Simulation summary

GGA-PBEsol gives cubic Cs₂AgSbCl₆ a cell parameter a of 10.57 angstrom, a D_calc of 3.987 g/cc, a nearest-neighbor distance averaged over all atoms of 2.859 angstrom, a min. Sb–1NN distance of 2.639 angstrom and a maximum first-shell Sb–neighbour separation r_max of 2.639 angstrom. In the lab, it shows a = 10.701 Å (powder X-ray diffraction).
r²SCAN predicts that Al (Fm-3m) (at 8 GPa) has a cell parameter a of 3.894 angstrom, a D_calc of 3.036 g/cc, a nearest-neighbor distance averaged over all atoms of 2.753 angstrom, a min. Al–1NN distance of 2.753 angstrom, a maximum first-shell Al–neighbour separation r_max of 2.753 angstrom and a dilatation ΔV/V of -7.018 %. Experiment gives Al (Fm-3m) at ambient pressure a = 4.05 Å (pure aluminum). Experiment gives Al (fcc, Fm-3m) at ambient pressure a density of 2.7 g/cm³.
GGA-PBEsol predicts that TaNb₃CN₃ (Pmm2) (-1% [001] uniaxial strain) has a cell parameter a of 2.856 angstrom, a lattice constant b of 2.970 angstrom, a c of 10.12 angstrom, a D_calc of 9.939 g/cc, a nearest-neighbor distance averaged over all atoms of 2.204 angstrom and a min. N–1NN distance of 2.191 angstrom.
GGA-PBE predicts that Os (P63/mmc) (+1% biaxial strain in the (11-20) plane) has a cell parameter a of 2.770 angstrom, a c of 4.391 angstrom, a D_calc of 21.82 g/cc, a nearest-neighbor distance averaged over all atoms of 2.710 angstrom, a min. Os–1NN distance of 2.710 angstrom and a maximum first-shell Os–neighbour separation r_max of 2.770 angstrom. Experimentally, unstrained Os (hcp, P63/mmc) has a = 2.74, c = 4.32 Å (298 K) and a density of 22.5 g/cm³ (293 K).
GGA-PBEsol predicts that YSc₂In₃N₆ (P4mm) (P4mm atomic arrangement with 40% mixed pairs) has a cell parameter a of 3.287 angstrom, a c of 13.83 angstrom, a D_calc of 6.753 g/cc and a nearest-neighbor distance averaged over all atoms of 2.262 angstrom.
GGA-PBEsol predicts that TaNbAsP (Imm2) has a cell parameter a of 3.344 angstrom, a lattice constant b of 3.405 angstrom, a c of 11.44 angstrom, a D_calc of 9.680 g/cc, a nearest-neighbor distance averaged over all atoms of 2.538 angstrom and a min. Nb–1NN distance of 2.510 angstrom.
GGA-PBEsol gives PdNiGe2 (P21/m) (-0.75% uniaxial strain along [010]) a cell parameter a of 5.536 angstrom, a lattice constant b of 3.483 angstrom, a c of 6.013 angstrom, a D_calc of 8.892 g/cc, a nearest-neighbor distance averaged over all atoms of 2.387 angstrom and a min. Pd–1NN distance of 2.488 angstrom.
GGA-PBE predicts that V₂AgO₄ (I4₁/amd) (ferromagnetic) has a cell parameter a of 6.229 angstrom, a c of 8.491 angstrom, a D_calc of 5.520 g/cc and a nearest-neighbor distance averaged over all atoms of 2.021 angstrom.
GGA-PBE gives Si3CO8 (C2/m) (at 4 GPa) a cell parameter a of 8.635 angstrom, a lattice constant b of 5.112 angstrom, a c of 4.239 angstrom, a D_calc of 3.983 g/cc, a nearest-neighbor distance averaged over all atoms of 1.653 angstrom and a min. Si–1NN distance of 1.680 angstrom.
GGA-PBEsol gives 2H-Si₀.₅Ge₀.₅ a cell parameter a of 3.913 angstrom, a c of 6.463 angstrom, a D_calc of 3.904 g/cc and a nearest-neighbor distance averaged over all atoms of 2.401 angstrom.
PBE+D3(BJ) gives AlBN₂ (Amm2) a cell parameter a of 5.995 angstrom, a lattice constant b of 2.782 angstrom, a c of 14.98 angstrom, a D_calc of 2.625 g/cc and a nearest-neighbor distance averaged over all atoms of 1.557 angstrom.
r²SCAN gives ordered Ta₀.₅Nb₀.₅N (C2/m) (6 GPa) a cell parameter a of 10.30 angstrom, a lattice constant b of 3.078 angstrom, a c of 5.424 angstrom, a D_calc of 11.80 g/cc, a nearest-neighbor distance averaged over all atoms of 2.131 angstrom and a min. Ta–1NN distance of 2.059 angstrom.
GGA-PBE gives Mg₂Zn₂Si₄P₃N₅ (P1) (+2% [100] uniaxial strain) a cell parameter a of 5.466 angstrom, a lattice constant b of 5.970 angstrom, a c of 6.862 angstrom, a D_calc of 3.373 g/cc, a nearest-neighbor distance averaged over all atoms of 1.950 angstrom and a min. P–1NN distance of 2.221 angstrom.
GGA-PBEsol gives LiCu₄BiO₄ (C2) ((001) in-plane biaxial strain of -1.5%) a cell parameter a of 7.737 angstrom, a lattice constant b of 7.877 angstrom, a c of 5.545 angstrom, a D_calc of 6.831 g/cc, a nearest-neighbor distance averaged over all atoms of 1.882 angstrom and a min. Li–1NN distance of 1.955 angstrom.
GGA-PBE predicts that InAlAsN (Pmm2) has a cell parameter a of 3.296 angstrom, a lattice constant b of 4.042 angstrom, a c of 5.641 angstrom, a D_calc of 5.099 g/cc, a nearest-neighbor distance averaged over all atoms of 2.145 angstrom and a min. Al–1NN distance of 1.905 angstrom.
GGA-PBEsol predicts that In₆P₅Sb (Cm) has a cell parameter a of 18.44 angstrom, a lattice constant b of 4.225 angstrom, a c of 8.480 angstrom, a D_calc of 4.988 g/cc, a nearest-neighbor distance averaged over all atoms of 2.565 angstrom and a lattice angle β of the conventional cell of 103.3 deg.
GGA-PBEsol predicts that SnGe₄SeTe₄ (R3m) (+0.75% [0001] uniaxial strain) has a cell parameter a of 4.163 angstrom, a c of 52.77 angstrom, a D_calc of 6.281 g/cc, a nearest-neighbor distance averaged over all atoms of 2.834 angstrom, a min. Te–1NN distance of 2.832 angstrom and a maximum first-shell Te–neighbour separation r_max of 3.130 angstrom.
r²SCAN predicts that Ba₃HfTi₂O₉ (P4mm) has a cell parameter a of 4.069 angstrom, a c of 12.14 angstrom, a D_calc of 6.857 g/cc and a nearest-neighbor distance averaged over all atoms of 2.157 angstrom.
r²SCAN predicts that Cu₄In₃AlO₈ (P2/m) (+1% [001] uniaxial strain) has a cell parameter a of 5.547 angstrom, a lattice constant b of 3.174 angstrom, a c of 11.79 angstrom, a D_calc of 6.115 g/cc, a nearest-neighbor distance averaged over all atoms of 1.914 angstrom and a min. Cu–1NN distance of 1.847 angstrom.
GGA-PBE gives ZrMoN₂ (R3̄m) ((101̄0) in-plane biaxial strain of -1.5%) a cell parameter a of 3.231 angstrom, a c of 14.81 angstrom, a D_calc of 8.146 g/cc, a nearest-neighbor distance averaged over all atoms of 2.214 angstrom, a min. Zr–1NN distance of 2.225 angstrom and a maximum first-shell Zr–neighbour separation r_max of 2.246 angstrom.
GGA-PBE gives Ga₃PAs₂ (Imm2) (-2.25% [001] uniaxial strain) a cell parameter a of 4.033 angstrom, a lattice constant b of 12.10 angstrom, a c of 5.534 angstrom, a D_calc of 4.797 g/cc, a nearest-neighbor distance averaged over all atoms of 2.414 angstrom and a min. As–1NN distance of 2.466 angstrom.
GGA-PBEsol gives InGaPAs (P3m1) (-3% [0001] uniaxial strain) a cell parameter a of 4.092 angstrom, a c of 19.55 angstrom, a D_calc of 5.104 g/cc, a nearest-neighbor distance averaged over all atoms of 2.433 angstrom, a min. In–1NN distance of 2.506 angstrom and a maximum first-shell In–neighbour separation r_max of 2.596 angstrom.
GGA-PBEsol gives GeSi7 (Pmm2) (at 4 GPa) a cell parameter a of 3.815 angstrom, a lattice constant b of 7.628 angstrom, a c of 5.375 angstrom, a D_calc of 2.858 g/cc, a nearest-neighbor distance averaged over all atoms of 2.326 angstrom and a min. Ge–1NN distance of 2.355 angstrom.
DFT-LDA gives Ti₃Pt₂CuAl₆ (Imm2) a cell parameter a of 3.842 angstrom, a lattice constant b of 3.904 angstrom, a c of 23.27 angstrom, a D_calc of 7.225 g/cc, a nearest-neighbor distance averaged over all atoms of 2.653 angstrom and a min. Pt–1NN distance of 2.592 angstrom.
r²SCAN predicts that HfWO₄ (Cmmm) (-1% [001] uniaxial strain) has a cell parameter a of 6.783 angstrom, a lattice constant b of 6.963 angstrom, a c of 3.021 angstrom, a D_calc of 9.924 g/cc, a nearest-neighbor distance averaged over all atoms of 2.030 angstrom and a min. W–1NN distance of 2.004 angstrom.
GGA-PBE gives ordered Sc₀.₇₅In₀.₂₅N (C2/m) a cell parameter a of 14.06 angstrom, a lattice constant b of 3.235 angstrom, a c of 10.65 angstrom, a D_calc of 5.347 g/cc, a nearest-neighbor distance averaged over all atoms of 2.243 angstrom and a lattice angle β of the conventional cell of 128.4 deg.
GGA-PBE gives MgZnO2 (P3m1) (+0.8% uniaxial strain along [0001]) a cell parameter a of 3.291 angstrom, a c of 15.77 angstrom, a D_calc of 4.100 g/cc, a nearest-neighbor distance averaged over all atoms of 1.997 angstrom, a min. Zn–1NN distance of 2.004 angstrom and a maximum first-shell Zn–neighbour separation r_max of 2.022 angstrom.
GGA-PBE gives TiSiO₄ (P6̄m2) a cell parameter a of 5.629 angstrom, a c of 9.142 angstrom, a D_calc of 1.853 g/cc and a nearest-neighbor distance averaged over all atoms of 1.674 angstrom.
GGA-PBEsol predicts that V2W2CN3 (Pmm2) (-1% biaxial strain in the (001) plane) has a cell parameter a of 2.723 angstrom, a lattice constant b of 2.791 angstrom, a c of 9.725 angstrom, a D_calc of 11.77 g/cc, a nearest-neighbor distance averaged over all atoms of 2.099 angstrom and a min. W–1NN distance of 2.099 angstrom.
rVV10 gives Sn₄C₉Si₃ (P3m1) (4 GPa) a cell parameter a of 2.961 angstrom, a c of 26.80 angstrom, a D_calc of 5.444 g/cc, a nearest-neighbor distance averaged over all atoms of 1.870 angstrom, a min. C–1NN distance of 1.542 angstrom and a maximum first-shell C–neighbour separation r_max of 2.206 angstrom.
GGA-PBEsol gives ordered Sc₀.₆Al₀.₄N (I4/mmm) a cell parameter a of 3.075 angstrom, a c of 21.59 angstrom, a D_calc of 4.211 g/cc and a nearest-neighbor distance averaged over all atoms of 2.112 angstrom.
rev-vdW-DF2 predicts that alpha-SnS ((100) in-plane biaxial strain of +3%) has a cell parameter a of 11.12 angstrom, a lattice constant b of 4.144 angstrom, a c of 4.447 angstrom, a D_calc of 4.885 g/cc, a nearest-neighbor distance averaged over all atoms of 2.652 angstrom and a min. Sn–1NN distance of 2.652 angstrom. Experimentally, SnS (Pnma) has a = 11.201, b = 3.988, c = 4.332 Å (powder XRD, on the paper's own axes). Experimentally, unstrained SnS (herzenbergite, Pnma) has a density of 5.22 g/cm³.